First-principles data

HSE06 hybrid DFT gives N substituting for S (site 1 of 3) in BaCaGeS4 in P21/m (1 in 16) a lattice parameter along the a axis of 6.607 angstrom, a unit cell dimension b of 6.835 angstrom, a c lattice constant of 8.284 angstrom, a mean dopant–nearest-neighbour distance of 1.840 angstrom and a relative change in volume per atom of -0.917 %.

BEEF-vdW gives Sc3Cu2 in P4/mmm a mean density of states in a window of roughly ±0.2 eV centred on E_F of 1.040 states/eV per atom.

DFT (PBEsol) predicts that a Mn dopant on a Co site (Mn_Co) in TaCoCuAl in F-43m, #216 (on 1 of 8 sublattice sites) (remark: doubtful) has a ΔE_sub of 0.77 eV.

r2SCAN+SOC gives ScAuAg in P4/nmm, #129 a mean density of states in a window of roughly ±0.2 eV centred on E_F of 0.311 states/eV per atom.

HISS predicts that orthorhombic silver thiogallate(010) surface (slab thickness = 4.0 Å) has a computed E_gap of 3.98 eV. When AgGaS2 (Pna21) is measured, the band gap is 2.7 eV (nanostructure, 295 K, optical absorption).

DFT (PBEsol) gives the (110) surface of YZrN2 in P4/mmm (4.7 Å film) a surface formation energy of 1.36 J/m^2.

optB86b-vdW predicts that a neutral Ni monovacancy (V_Ni) (next to 8 Al, 1 Ir and 5 Ni) in IrPt2Ni3Al6 in P4mm, #99 (48 atoms per supercell, pure elements as reference) (remark: doubtful: it includes the strain energy of another functional's geometry) has a formation energy of 1.02 eV.

HSE06 hybrid DFT predicts that NaInSi2O6 pyroxene(001) surface (slab thickness = 10.3 Å) has an electron affinity of 3.82 eV.

r2SCAN+D3(BJ) gives Ti2AgAl3 in R-3m, #166 a mean density of states in a window of roughly ±0.4 eV centred on E_F of 0.521 states/eV per atom, a spin polarization near the Fermi level of -34.60 % and a maximum local spin moment of 0.778 μB.

DFT (PBEsol) gives a neutral Hf monovacancy (V_Hf) (site 2 of 3) in Hf2Se3 in P-31c, #163 (simulation box of 40 atoms) a mean density of states in a window of roughly ±0.4 eV centred on E_F of 0.388 states/eV per atom.

HSE06 hybrid DFT predicts that Ni3AuSb8(0001) surface in R-3, #148 (slab thickness = 10.9 Å) has a work function of 4.48 eV.

DFT (PBEsol) predicts that InAl4N2P3 in Cm, #8 has a lattice parameter along the a axis of 6.294 angstrom, a unit cell dimension b of 3.646 angstrom, a c lattice constant of 15.11 angstrom, a calculated density of 3.323 g/cm3, a ⟨d_NN⟩ of 2.109 angstrom and a mean In–neighbor distance (3 nearest neighbors) of 2.212 angstrom.

r2SCAN meta-GGA gives B1 uranium antimonide(110) surface (slab thickness = 8.6 Å) a magnetization M of 1.49 Bohr magnetons per atom.

DFT-LDA predicts that the (101) surface of LaNi4Si2 in I4/mcm (7.7 Å film) (remark: doubtful: it includes the strain energy of another functional's geometry) has a surface formation energy of 1.99 J/m^2.

SOGGA predicts that a neutral Cs monovacancy (V_Cs) in CsZnAs in P-6m2, #187 (simulation box of 36 atoms) has a computed largest eigenvalue gap in the neighborhood of the Fermi level of 0.375 eV and a computed electronic gap between occupied and empty levels of 0.000 eV.

r2SCAN meta-GGA predicts that a Pd dopant on an Ag site (Pd_Ag) in AuAg2 in I4/mmm, #139 (on 1 of 18 sublattice sites) (remark: doubtful) has a ΔE_sub of -0.37 eV.

DFT (PBEsol) gives a neutral Mg monovacancy (V_Mg) in MgGa12 in Im-3, #204 (simulation box of 52 atoms) (remark: doubtful: the cell's symmetry or starting geometry may have kept it from a lower structure) an average outward displacement of the defect's nearest neighbors of -0.157 angstrom and a largest host-atom relaxation distance of 0.160 angstrom.

HSE06 hybrid DFT predicts that MgTaNi2 in P4/mmm, #123 has a mean density of states in a window of roughly ±0.2 eV centred on E_F of 0.298 states/eV per atom and an avg. Fermi velocity v_F of 6.474 10⁵ m/s.

PET-OMAD-S (machine-learned potential) gives MgSc4PdCu2(11-20) surface in R-3m, #166 (slab thickness = 11.7 Å) a surface formation energy of 1.15 J/m^2.

DFT (PBEsol) predicts that CeSn(10-10) surface in P63/mmc, #194 (slab thickness = 3.8 Å) has a computed E_gap of 0.00 eV.

WC gives a neutral Rh monovacancy (V_Rh) (site 1 of 2) in TaRu2RhAl2 in P4mm, #99 (simulation box of 48 atoms) a mean density of states in a window of roughly ±0.4 eV centred on E_F of 0.574 states/eV per atom.

HSE06 hybrid DFT predicts that the (010) surface of CaO2 in Pna21 (5.4 Å film) has a computed E_gap of 2.87 eV.

DFT (PBEsol) gives the (100) surface of Ti2Co2Cu in P4/mbm (6.7 Å film) a surface formation energy of 2.43 J/m^2.

HISS gives a (11-20) film of GdCuO2 (thickness ≈ 7 Å, indices referred to the ordered cell, Co substituted for the outermost Gd) a magnetization M of 1.38 Bohr magnetons per atom.